DFT-PBEsol gives the point defect Ti_Sb (next to 2 S, 2 Se and 1 Te) in AsSb₃STe₂Se₃ (Cm) (on 1 of 9 sublattice sites) a lattice constant a of 14.22 Å, a lattice constant b of 3.913 Å, a lattice constant c of 9.597 Å, a mean distance from the doped site to its 5 nearest neighbours of 2.649 Å and a change in volume per atom of -2.869 %. PBE+D3(BJ) gives Cl substituting for S in AgGaOS (Pmm2) (12.5% Cl) a lattice constant a of 3.301 Å, a lattice constant b of 3.629 Å, a lattice constant c of 5.843 Å, a mean distance from the doped site to its 4 nearest neighbours of 2.672 Å and a change in volume per atom of 1.429 %. DFT-PBEsol predicts that the point defect Na_K (8-fold site) in K₃TaO₈ (I4̄2m) (on 1 of 6 sublattice sites) has a lattice constant a of 6.710 Å, a lattice constant c of 7.675 Å, a mean distance from the doped site to its 8 nearest neighbours of 2.691 Å and a change in volume per atom of -3.146 %. DFT-PBEsol predicts that LiLaInGa₅ (P4/mmm) has a lattice constant a of 4.322 Å, a lattice constant c of 8.419 Å, a density of 6.432 g/cm³, a mean distance to the nearest neighbour of 2.954 Å, a mean distance from In to its 12 nearest neighbours of 2.965 Å and a mean distance from Ga to its 12 nearest neighbours of 3.044 Å. DFT (LDA) gives the point defect S_P (site 2 of 3) in Ga₂BP₃ (Cc) (on 1 of 18 sublattice sites) a lattice constant a of 6.197 Å, a lattice constant b of 10.89 Å, a lattice constant c of 6.113 Å, a mean distance from the doped site to its nearest neighbour of 1.987 Å and a change in volume per atom of -0.150 %. DFT-r2SCAN predicts that Bi substituting for Zr (site 2 of 2) in Zr3SiO8 (Cmmm) (1 in 6) has a lattice constant a of 6.642 Å, a lattice constant b of 6.682 Å, a lattice constant c of 6.349 Å, a mean distance from the doped site to its 6 nearest neighbours of 2.229 Å and a change in volume per atom of 2.166 %. PBE+D3(BJ) gives ordered In₀.₅Ga₀.₅Se (P3̄m1) (biaxially strained by -1.2% in the (0001) plane) a lattice constant a of 3.847 Å and a lattice constant c of 16.58 Å. DFT-PBE gives the point defect Ag_Cd (site 2 of 2) in Cd₂SeSO₈ (Pm) (on 1 of 4 sublattice sites) a lattice constant a of 4.957 Å, a lattice constant b of 6.694 Å, a lattice constant c of 4.984 Å, a mean distance from the doped site to its 6 nearest neighbours of 2.401 Å and a change in volume per atom of -0.290 %. DFT-r2SCAN gives cubic TlI a lattice constant a of 4.245 Å. When it is measured, a = 4.21 Å (CsCl type). DFT-PBE predicts that Pb₃SnSeTe₃ (P4/mmm) has a lattice constant a of 4.558 Å, a lattice constant c of 12.91 Å, a density of 7.443 g/cm³, a mean distance to the nearest neighbour of 3.178 Å and a shortest distance between two atoms of 3.131 Å. DFT-PBEsol gives Li₂BiSbO₆ (R3) a lattice constant a of 5.352 Å and a lattice constant c of 14.40 Å. DFT-PBEsol gives the point defect Si_As (site 2 of 2) in Ga₄PAs₂Sb (R3m) (doped with 25% silicon) a lattice constant a of 4.001 Å, a lattice constant c of 40.16 Å, a mean distance from the doped site to its 4 nearest neighbours of 2.419 Å and a change in volume per atom of -0.974 %. DFT-r2SCAN predicts that CaCuP (P63/mmc) has a lattice constant a of 4.010 Å and a lattice constant c of 7.894 Å. As measured, it has a = 4.06, c = 7.811 Å (powder XRD). DFT (LDA) gives CdTe a lattice constant a of 6.424 Å, a density of 6.015 g/cm³, a mean distance to the nearest neighbour of 2.781 Å and a shortest distance between two atoms of 2.781 Å. Experimentally, it has a = 6.477 Å and a density of 5.849 g/cm³. PBE+D3(BJ) gives In₄TeSeS₂ (P3m1) a lattice constant a of 4.034 Å and a lattice constant c of 32.95 Å. DFT-PBEsol predicts that ordered In₀.₆Ga₀.₄N (Cm) has a lattice constant a of 11.27 Å, a lattice constant b of 3.372 Å and a lattice constant c of 8.301 Å.